First-principles data

HSE06 run on BeS3Te2Zn4 in R3m, no. 160, point defect Ag_{Zn} (site 3 of 4), doped with 6.25% silver (remark: doubtful) finished: calculated widest gap near the Fermi level = 1.079 eV
HSE06 run on AlGa2N3 in P3m1, no. 156, point defect C_{N} (site 2 of 6), doped with 16.7% carbon (remark: doubtful) finished: calculated widest gap near the Fermi level = 1.338 eV, net spin moment of the cell = 0.000 μB, largest spin moment on one atom = 0.000 μB; vs experimental value: AlGa2N3 (alloy, P63mc): band gap 4.09 eV (film, photoluminescence peak)